In experiments on GeS2 (P21/c), the formation enthalpy is -125 kJ/mol (at 298 K, by fluorine bomb calorimetry). r²SCAN+rVV10 predicts that GeS₂ (P4₁2₁2) has an enthalpy of formation of -0.4 eV atom⁻¹.
PET-OMat-S (machine-learned potential) gives Re₃TiS₆Te₂ (P3m1) (remark: doubtful: it includes the strain energy of another functional's geometry) an enthalpy of formation of -0.4 eV atom⁻¹.